First-principles data

Calculations on a (112̄0) slab of TiAlN₂ [P3m1, trigonal] (film 4.7 angstroms in thickness) with PBEsol yield a γ_surf of 1.81 J/m².

Calculations on a (100) slab of anatase-type ZrO₂ (film 4.0 angstroms in thickness) with PBE yield a γ_surf of 0.75 J/m². In the lab, ZrO2 (phase not stated) shows a mean surface energy of 0.6 J/m².

Calculations on a (010) slab of TiO₂ [Pnma, orthorhombic] (film 3.7 angstroms in thickness) with RPBE+U yield an electron affinity χ of 3.40 eV. In experiments on TiO2 (phase not stated), the electron affinity is 3.9 eV.

Calculations on a (101̄0) slab of NiAs-type VP (film 10.7 angstroms in thickness) with PBEsol yield a work function φ of 4.81 eV.

With r2SCAN0, we obtain for a (112̄0) slab of ordered In₀.₅Ga₀.₅As [P3m1, trigonal] (film 10.4 angstroms in thickness) a calculated lowest direct bandgap of 2.432 eV. Measurements on In0.5Ga0.5As (alloy, F-43m) find a band gap of 0.72 eV (polycrystal, 300 K, direct, n = 5e16 to 2.5e18 cm-3, photoconductivity).

Calculations on Ti₃Cr₂MoN₆ [P6̄, hexagonal] with PBEsol yield a net spin moment of 0.04 μB per atom.

Calculations on a sulfur-on-nitrogen substitution (SN) (site 3 of 4) in Sc₅InN₆ [Cmmm, orthorhombic] (on 1 of 12 sublattice sites) with MACE-MPA-0 (machine-learned potential) yield a substitutional energy of 1.21 eV.

With PBE, we obtain for an antimony-on-arsenic substitution (SbAs) (site 5 of 6) in Ga₅Al₂PAs₆ [Cm, monoclinic] (on 1 of 18 sublattice sites) (remark: doubtful: it includes the strain energy of another functional's geometry) a substitutional energy of 0.57 eV.

Calculations on Mn3Pd3Si2Ge [P-6] with WC yield a net spin moment of 1.03 μB per atom.

Calculations on LiSbO₂ [P4mm, tetragonal] with PBE0@PBE (remark: doubtful: the step to a band edge, which was taken from another method's bands, may not hold here) yield a calculated energy gap of 2.53 eV.

With r2SCAN+rVV10, we obtain for a (112̄0) slab of TaWC [P3m1, trigonal] (film 6.1 angstroms in thickness) a work function φ of 4.07 eV.

With PBEsol, we obtain for beta-Li₃Sb an average volume per atom of 17.1 Å3/atom. In experiments on Li3Sb (Fm-3m), the volume is 17.64 Å³/atom (diffraction).

With PET-MAD-S 1.6 (machine-learned potential), we obtain for Sn₃SiSSe₇ [P1, triclinic] an average volume per atom of 29.9 Å3/atom.

With MACE-MPA-0 (machine-learned potential), we obtain for a neutral Y-on-Li antisite in LiYAgP2 [P2/m] (30-atom cell, from the pure elements) an energy of formation of 0.51 eV.

Calculations on neutral molybdenum on the tungsten site (MoW) in WMoS₂Se₂ [P3m1, trigonal] (24 atoms per supercell, pure elements as reference) with PBE+D3(BJ) yield an energy of formation of -0.30 eV.

With MACE-MPA-0 (machine-learned potential), we obtain for CdBi₂O₆ [Pmn2₁, orthorhombic] a compression modulus of 87 GPa.

Calculations on the (010) surface of PdNiSi2 [Pmc21] (17.8 Å film) with AM05 yield a mean density of states in a window of roughly ±0.2 eV centred on EF of 0.416 states/eV per atom.

Calculations on the (110) surface of chalcopyrite AgGaSe2 [I-42d] (6.4 Å film) with PBEsol+D3(BJ) yield an electron affinity χ of 4.21 eV.

Calculations on a two-dimensional (2D) nanosheet of P-AuBr (1L) with r2SCAN+D3(BJ) yield an average nearest-neighbor distance of 2.483 Å, a thickness d from the bottommost to the topmost atom of 4.035 Å, an a of 5.793 Å and a length of lattice vector b of 5.954 Å.

With r2SCAN, we obtain for GaAl₂PSbAs [P1, triclinic] a heat of formation of -0.47 eV per atom.

With PBE, we obtain for a sheet of Sb2Te3 an a of 4.302 Å, a length of lattice vector b of 10.78 Å, an average nearest-neighbor distance of 2.926 Å, a thickness d from the bottommost to the topmost atom of 6.489 Å and a mean interatomic distance between tellurium and its 3 nearest neighbouring atoms of 3.033 Å.

With PBEsol, we obtain for a platinum-on-rhodium substitution (PtRh) in α-Rh₂O₃ (on 1 of 16 sublattice sites) (remark: doubtful) a M_tot per cell of 0.331 μB and a max. atomic spin moment ms of 0.067 μB.

Calculations on TaVO₅ [Pmc2₁, orthorhombic] with r2SCAN yield a density ρ of 6.237 g/cm^3, an average nearest-neighbor distance of 1.814 Å, an a of 3.626 Å, a length of lattice vector b of 7.032 Å, a lattice constant c of 6.513 Å and a mean interatomic distance between vanadium and its 6 nearest neighbouring atoms of 1.987 Å.

Calculations on LaYCl6 [P-6] with PBEsol (remark: doubtful: the cell and its end members may not have kept one structure) yield a ΔE_mix vs. P63/m LaCl₃ and P63/m YCl₃ of 11.16 meV per atom.

Calculations on a sulfur-on-selenium substitution (SSe) in NaInSe₂ [R3̄m, rhombohedral] (on 1 of 14 sublattice sites) with HSE06@PBE yield a calculated widest band gap in the vicinity of the Fermi level of 1.887 eV and a calculated energy separation between the highest filled and lowest empty states of 1.887 eV.

Calculations on Cu₄Ag₂GaSn [Amm2, orthorhombic] with PET-OMat-S (machine-learned potential) yield an isotropic aggregate VS of 1.785 km/s and a Debye temperature from elastic constants of 241.4 K.

With PBEsol, we obtain for the neutral vacancy (VCu) in Cu [Fm3̄m, cubic] (27 atoms per supercell, pure elements as reference) an energy of formation of 1.14 eV. As measured, Cu (fcc, Fm-3m) has a vacancy formation energy of 1.17 eV (differential dilatometry).

Calculations on OsFeSb₃As [Pm, monoclinic] with PBE yield a mean density of states in a window of roughly ±0.4 eV centred on EF of 0.475 states/eV per atom.

With r2SCAN, we obtain for half-Heusler YPtBi a calculated energy gap of 0.00 eV.

With PBEsol+D3(BJ), we obtain for a fluorine-on-oxygen substitution (FO) in rock-salt MgO (on 1 of 16 sublattice sites) a calculated widest band gap in the vicinity of the Fermi level of 4.080 eV and a calculated energy separation between the highest filled and lowest empty states of 0.000 eV. Measurements on undoped MgO (Fm-3m) find a band gap of 7.8 eV (direct).

Calculations on a (110) slab of CoPd₂Ni [Pmm2, orthorhombic] (film 8.5 angstroms in thickness) with RPBE (remark: doubtful: it includes the strain energy of another functional's geometry) yield a γ_surf of 1.20 J/m².

With PBEsol, we obtain for a phosphorus-on-oxygen substitution (PO) (site 1 of 2) in ordered Sn₀.₅Si₀.₅O₂ [C222₁, orthorhombic] (on 1 of 16 sublattice sites) a calculated widest band gap in the vicinity of the Fermi level of 1.131 eV and a calculated energy separation between the highest filled and lowest empty states of 1.131 eV.